At the HSE06 level, FeOCl-type ZrNI shows a calculated minimum direct energy gap of 2.16 eV.
At the r2SCAN level, Pr2NiSiO6 [R-3] shows a formation energy per atom of -3.0 eV per atom.
According to r2SCAN, HfCrC [#129] has a bulk modulus K of 164 GPa.
According to r2SCANh, BaCd<sub>2</sub>Sb<sub>2</sub> [#164] has a calculated minimum direct energy gap of 0.65 eV and a density of 6.16 g/cc.
At the r2SCAN+U level, K<sub>3</sub>CrBr<sub>5</sub>F [#6] shows an average volume per atom of 30 Å^3/atom.
At the r2SCAN+rVV10 level, LiCdAlF<sub>6</sub> [#149] shows a density of 3.87 g/cc and a cohesive energy of 4.49 eV per atom.
According to r2SCAN, CsTlO [#12] has a density of 6.84 g/cc and a cohesive energy of 2.95 eV per atom.
At the r2SCAN level, TlIrCl<sub>6</sub> [#216] shows a density of 4.46 g/cc, a formation energy with respect to competing phases of 81 meV per atom, a cohesive energy of 2.84 eV per atom and a N(E<sub>F</sub>) of 0.77 per eV per atom.
According to r2SCAN, AgOsO<sub>3</sub> [#12] has a calculated minimum direct energy gap of 0.77 eV.
At the PBE level, Ca<sub>2</sub>InN [#63] shows a calculated energy band gap of 0.0 eV. In experiments on it, the band gap is 0 eV (a metal, no gap).
According to PBE, Hf<sub>2</sub>W<sub>2</sub>C<sub>3</sub>N [#194] has a shear elastic modulus of 191 GPa and an elastic modulus of 474 GPa.
At the r2SCAN level, BaCdBi<sub>2</sub> [#139] shows a calculated energy band gap of 0.0 eV.